DFT results

Within HISS, Li2PbGeS3Se (Cm) (+2% biaxial strain in the (010) plane) is found to have a computed smallest direct gap of 3.299 eV.
HgMgNa$_2$F$_6$ (R3) (uniaxial [1-100] strain of +0.5%) was studied in GW (G0W0 from PBE), where its computed smallest direct gap equals 6.098 eV.
B$_2$AsSb (P-4m2) was studied in TM, where its computed smallest direct gap equals 0.755 eV.
Ge2Si (P3m1) was studied in GW (G0W0 from HSE06), where its computed smallest direct gap equals 1.694 eV.
NaCsH$_2$ (R3m) was studied in B3LYP, where its computed smallest direct gap equals 4.015 eV.
Zn$_2$CaSrCl$_8$ (I-4) ([001], [110] shear strain component = +1.8%) was studied in optB86b-vdW, where its computed smallest direct gap equals 4.381 eV.
Within N12-SX, Mg2Hg3S4Se (R3m) is found to have a computed smallest direct gap of 0.952 eV.
rock salt RaSe (Fm-3m) was studied in hybrid DFT (HSE06), where its computed smallest direct gap equals 3.189 eV.
SrTe (P6$_3$/mmc) (external pressure of 3 GPa) was studied in hybrid DFT (HSE06), where its computed smallest direct gap equals 2.722 eV. In experiments on SrTe (Fm-3m) at ambient pressure, the smallest direct gap is 3.6 eV (optical spectroscopy).
chalcopyrite FeAgSe$_2$ was studied in mTASK, where its computed smallest direct gap equals 1.437 eV.
Within hybrid DFT (HSE06), AuRb$_5$I$_4$ (I4/mmm) is found to have a computed smallest direct gap of 3.522 eV.
Zr$_3$Cd$_2$O$_8$ (C2/m) (uniaxial [001] strain of -0.8%) was studied in hybrid DFT (HSE06), where its computed smallest direct gap equals 4.998 eV.
BeCd$_2$SeTe$_2$ (P3m1) was studied in DFT (LDA), where its computed smallest direct gap equals 0.327 eV.
ZrBiCuS$_4$ (Imma) (external pressure of 1 GPa) was studied in hybrid DFT (HSE06), where its computed smallest direct gap equals 1.108 eV.
Within DFT (LDA), Cs2LiTlCl6 (Fm-3m) (+1.5% biaxial strain in the (001) plane, other dimensions held) is found to have a computed smallest direct gap of 1.419 eV.
Within GW (G0W0 from HSE06), SbBr$_3$ (P-1) (external pressure of 4 GPa) is found to have a computed smallest direct gap of 3.079 eV.